{"formula": "Mg2Rh4AlSi", "sg": "P4/mmm", "xc": "r2SCAN", "C_abs/V of a small sphere in water (400–700 nm) [μm²/μm³]": 19, "C_abs/V of a small sphere in water (700–1350 nm) [μm²/μm³]": 5.9}
{"formula": "Ba5Y8Zn4O21", "sg": "I4/m", "xc": "r2SCAN", "density of states effective mass for electrons [m₀]": 3.5, "effective density of states at the conduction band edge at 300 K [cm^-3]": 1.6e+20, "energy separation to the next conduction band [eV]": 0.33, "effective hole mass [m₀]": 1.6, "hole density-of-states effective mass [m₀]": 2.5, "valence-band effective DOS at 300 K [cm^-3]": 9.9e+19}
{"formula": "Pr3Os", "sg": "Pnma", "xc": "r2SCAN", "heat of formation [eV atom⁻¹]": -0.1}
{"formula": "Zr2Te4O11Br2", "sg": "P-1", "xc": "r2SCAN+rVV10", "volume [Å3/atom]": 17, "measured": "volume = 17.41 Å³/atom (100 K, diffraction)"}
{"formula": "La2O6Se", "sg": "C2/c", "xc": "r2SCAN", "density of states effective mass for electrons [m₀]": 0.72, "effective density of states at the conduction band edge at 300 K [cm^-3]": 1.5e+19, "energy separation to the next conduction band [eV]": 0.85, "effective hole mass [m₀]": 3.6, "hole density-of-states effective mass [m₀]": 13, "valence-band effective DOS at 300 K [cm^-3]": 1.2e+21}
{"formula": "Ca3In2Se6O18", "sg": "R-3c", "xc": "r2SCAN+SOC", "spin-orbit-induced spin splitting in the valence band [meV]": 0.00, "valence-band linear Rashba/Dresselhaus spin-splitting coefficient [eV Å]": 0.00, "spin-splitting energy ΔE (CB) [meV]": 0.00, "conduction band spin splitting parameter α_c [eV Å]": 0.00}
{"formula": "Cu5Pd3", "sg": "Cmmm", "xc": "r2SCAN", "Im ε_inter at ħω = 3 eV": 10, "Im ε_inter at ħω = 5 eV": 6.0}
{"formula": "MoIr2Pt", "sg": "Ama2", "xc": "r2SCAN", "C_abs/V of a small sphere in water (400–700 nm) [μm²/μm³]": 6.5, "C_abs/V of a small sphere in water (700–1350 nm) [μm²/μm³]": 3.3}